DFT results

GFN1-xTB (tight binding) run on wurtzite GaN, uniaxial strain ∥ [1-100]: -1% finished: E_strain = 0.588 meV/atom, σ_uniaxial (tensile > 0) = -1.465 GPa
DFT (PBE) run on SnBi [Cmce], -1.5% uniaxial strain along [010] finished: longest Sn–neighbour distance in the first coordination sphere = 3.720 Å, ⟨ε⊥⟩ = 0.548 %
MACE-MPA-0 (machine-learned potential) run on orthorhombic Sc2LuN3 [#71], uniaxial strain ∥ [001]: +0.8% finished: cell volume per atom = 12.2 Å³ per atom
DFT (LDA) run on orthorhombic BiAlAg6 [#25] finished: cell volume per atom = 17.5 Å³ per atom
PBE+D3(BJ) run on Al8Te2Se3S3 [P3m1] finished: computed lowest direct bandgap = 1.292 eV
DFT (PBE) run on orthorhombic Ge8S2Se3Te3 [#25] finished: electron effective mass = 0.20 mₑ
DFT (PBEsol) run on orthorhombic Pd5PtFeMn [#47] finished: mass density = 12.28 g/cc, average nearest-neighbor distance ⟨dNN⟩ = 2.699 Å, lattice parameter a = 3.850 Å, length of lattice vector b = 5.424 Å, lattice parameter c = 5.425 Å, mean distance between the palladium site and the 12 closest atoms = 2.716 Å
MACE-MPA-0 (machine-learned potential) run on W3S4Se2, sheet, +4.5% biaxial strain in its plane finished: E_strain = 50.50 meV/atom, mean in-plane stress (σxx + σyy)/2 (negative in compression) = 5.508 N/m
PET-MAD-S 1.6 (machine-learned potential) run on beta-Sn [#141], (001) in-plane biaxial strain of +1% finished: frequency of the lowest Γ-point optical mode (negative values denote imaginary frequencies) = 38.03 cm^-1
AM05 run on In2Sb2S3Te2Se, nanosheet, using the Bi2Sb2S3Te2Se cell parameters finished: computed lowest direct bandgap = 0.929 eV
DFT (PBE) run on tetragonal WTiO5 [#107], 9 GPa finished: cell volume per atom = 16.5 Å³ per atom
r²SCANh run on h-ScN [P63/mmc], started as wurtzite finished: computed lowest direct bandgap = 2.253 eV; vs observed: ScN (rock-salt, Fm-3m): smallest direct gap = 2.1 eV
PET-OMAD-S (machine-learned potential) run on Si3C2Ge [P3m1] (remark: without LO-TO splitting) finished: highest optical phonon frequency at Γ = 846 cm^-1
RPBE+D3 run on CdCuO2 [P3m1], +2.4% uniaxial strain along [0001] finished: computed band gap Eg = 0.00 eV
DFT (LDA) run on orthorhombic ZrHf3O8 [#38], uniaxial strain ∥ [010]: -1.6% (remark: doubtful: it includes the strain energy of another functional's geometry) finished: E_strain = 0.968 meV/atom
DFT (PBEsol) run on WO3 [Pm-3m], -2% uniaxial strain along [001] finished: mass density = 7.093 g/cc, average nearest-neighbor distance ⟨dNN⟩ = 1.886 Å, shortest W nearest-neighbour distance = 1.866 Å, longest W–neighbour distance in the first coordination sphere = 1.907 Å, ⟨ε⊥⟩ = 0.139 %; vs observed: unstrained WO3 (P21/c): density = 7.16 g/cm³
DFT (PBEsol) run on AgCu3In2 [Amm2] finished: longest Ag–neighbour distance in the first coordination sphere = 3.247 Å
MACE-MPA-0 (machine-learned potential) run on rutile GeO2 [#136], 12 GPa finished: cell volume per atom = 9.2 Å³ per atom; vs observed: GeO2 (P42/mnm) at ambient pressure: volume = 9.26 Å³/atom (diffraction)
r²SCAN+rVV10 run on rhombohedral GeSb2S4 [#160] (remark: doubtful: the gap is so narrow that the bands may be inverted) finished: orientationally averaged effective hole mass (harmonic average) = 1.745 mₑ
DFT (PBEsol) run on rutile TiO2 [#136], (001) in-plane biaxial strain of +1% finished: cell volume per atom = 10.5 Å³ per atom; vs observed: unstrained TiO2 (P42/mnm): volume = 10.38 Å³/atom (diffraction)
DFT (PBEsol) run on tetragonal ZnPbTe2 [#140], 8 GPa finished: computed band gap Eg = 0.00 eV
DFT (PBEsol) run on tetragonal CuAl [#123], (110) in-plane biaxial strain of -1% finished: cell volume per atom = 12.9 Å³ per atom; vs observed: unstrained CuAl (C2/m): volume = 14.03 Å³/atom (diffraction)
DFT (PBEsol) run on rock-salt ScSe [Fm-3m], +2.4% uniaxial strain along [111] finished: density of electronic states g(E) within roughly 0.2 eV on either side of the Fermi level = 0.589 states/eV per atom, Fermi velocity averaged over the Fermi surface = 6.599 10⁵ m/s, E_strain = 2.419 meV/atom, σ_uniaxial (tensile > 0) = 1.616 GPa
DFT (PBEsol) run on baddeleyite-type NbNO [#14], (001) in-plane biaxial strain of -1.5% (remark: doubtful) finished: orientationally averaged effective hole mass (harmonic average) = 1.371 mₑ
DFT (r2SCAN) run on cubic Pd [#225] finished: cell volume per atom = 14.9 Å³ per atom; vs observed: volume = 14.71 Å³/atom (diffraction)
rSCAN run on cubic Zn3Ti2Sb4 [#215], 1 GPa finished: magnetic moment = 0.22 μB per atom
WC run on rhombohedral NbCrCSi [#160], (0001) in-plane biaxial strain of +2% finished: magnetic moment = 0.10 μB per atom
DFT (PBEsol) run on rhombohedral MoTiCSi [#160] finished: density of electronic states g(E) within roughly 0.2 eV on either side of the Fermi level = 0.776 states/eV per atom, Fermi velocity averaged over the Fermi surface = 3.577 10⁵ m/s
MACE-MPA-0 (machine-learned potential) run on orthorhombic CuAgAs2S2 [#31], (001) biaxial strain, ε∥ = +1%, ε⊥ = 0 finished: E_strain = 1.352 meV/atom, mean in-plane stress σ∥ (positive = tensile) = 0.957 GPa
DFT (PBEsol) run on monoclinic Pt4GeSi3 [#6] finished: incompressibility = 186 GPa
DFT (PBEsol) run on tetragonal Pt3Ir3Mn2B2 [#99] (remark: doubtful: it includes the strain energy of another functional's geometry) finished: enthalpy of formation = -0.01 eV per atom
SevenNet-0 (machine-learned potential) run on rhombohedral PbZnSSe [#160] (remark: doubtful: it relaxed to a cell whose proportions differ from the given one's by over 8%; without LO-TO splitting) finished: highest optical phonon frequency at Γ = 227 cm^-1